* PbSnO2 (P4mm, tetragonal), two-dimensional (2D) nanosheet, 1L: PBE0@PBE (remark: doubtful) electron affinity 2.55 eV
* HfTaSi2 (R-3m, rhombohedral), (11-20) surface plane, film thickness 3.7 Å: DFT (PBE) work function 4.37 eV
* ilmenite-type ZnGeO3 (R-3): vdW-DF (remark: doubtful: it includes the strain energy of another functional's geometry) energy of formation -1.57 eV per atom
* HfTiV2O8 (Cmm2), neutral Ti-on-V antisite (site 1 of 2), 24-atom cell, from the pure elements: DFT (PBEsol) defect formation energy -1.96 eV
* In2Al4Ga2As5N3 (Pm, monoclinic): PET-MAD-S 1.6 (machine-learned potential) energy of formation -0.41 eV per atom
* Sb2Se3 (Pnma, orthorhombic), two-dimensional (2D) nanosheet, 2L: PBE+D3(BJ) cleavage energy 0.56 J/m²
* ordered In0.25Ga0.25Al0.5P (P3m1, trigonal), (11-20) surface plane, film thickness 5.9 Å: DFT (PBE) ionization potential 5.56 eV
* NaBi, (110)-oriented slab, around 14 Å thick, {100} surface in the parent cubic setting, substitutional K on the outermost Na sites: DFT (PBEsol) work function 2.13 eV
* Ni3C (R-3c), Pt substituting for Ni, 1 in 24: DFT (PBEsol) substitution energy 0.53 eV
* GaAlNP (P3m1, trigonal), (11-20) surface plane, film thickness 10.6 Å: RPBE (remark: doubtful: it includes the strain energy of another functional's geometry) surface energy 0.27 J/m²
* ordered Ta0.5Nb0.5C (P-6m2, hexagonal): DFT (PBE) volume 11.2 Å³ per atom
* Mg2CdO3 (P21/m): DFT (r2SCAN) bulk modulus 156 GPa
* Hf2SiAs3 (P-4m2, tetragonal), zirconium atom occupying a hafnium lattice site (Zr(Hf)), 25% Zr doping: vdW-DF-cx density of states within about 0.4 eV of the Fermi level 0.299 states/eV per atom
* CoNi3Al4 (Im-3m, cubic): DFT (PBEsol) volume 11.6 Å³ per atom
* ordered MoSe1.5Te0.5 (P3m1, trigonal), antimony atom occupying a tellurium lattice site (Sb(Te)), 1 out of 4: DFT (LDA) calculated widest gap near the Fermi level 0.475 eV, calculated gap between filled and empty levels 0.000 eV [experiment: MoSe1.5Te0.5 (alloy, P63/mmc): optical gap 1.42 eV (1 layer, photoluminescence peak)]
* CdGeSn4S3Se3 (P2/m, monoclinic): PET-OMat-S (machine-learned potential) shear modulus (Hill average) 22.99 GPa, Young's modulus (Hill average) 60.09 GPa, highest zone-centre vibration of the computed cell 190.9 cm⁻¹, Poisson's ratio (Hill average) 0.307, longitudinal speed of sound in a polycrystal 3.875 km/s, transverse speed of sound in a polycrystal 2.046 km/s
* Hf2ZrC3 (Immm, orthorhombic): PET-OMat-S (machine-learned potential) volume 12.7 Å³ per atom
* ordered Ge1.5Si1.5N4 (Pm, monoclinic): PET-OMat-S (machine-learned potential) energy of formation -0.62 eV per atom
* hexagonal CdTe, (10-10) surface plane, film thickness 16.1 Å: SevenNet-0 (machine-learned potential) surface energy 0.16 J/m²
* CuPt-ordered InAs0.5Sb0.5 (R3m, rhombohedral), (11-20) surface plane, film thickness 11.1 Å: SevenNet-0 (machine-learned potential) surface energy 0.33 J/m²
* IrNiGaBi (Pmn21), (100) surface, 5.9 Å film: DFT (r2SCAN) mean distance to the nearest neighbour 2.501 Å, distance between the film's outermost nuclei 4.328 Å, shortest distance between two atoms 2.432 Å
* Ca8SCl15 (Cm), far pair: revPBE+D3(BJ) calculated widest gap near the Fermi level 3.809 eV, calculated gap between filled and empty levels 0.467 eV
* zinc-blende CuCl, (110) surface plane, film thickness 5.8 Å: DFT (PBE) (remark: doubtful: the cells may differ in a second way, such as a distortion that only some of them made, so their differences needn't come from the stated change) ionization potential 5.35 eV
* TiFe (Pm-3m), (110) surface, 12.4 Å film: MACE-MPA-0 (machine-learned potential) surface energy 2.39 J/m²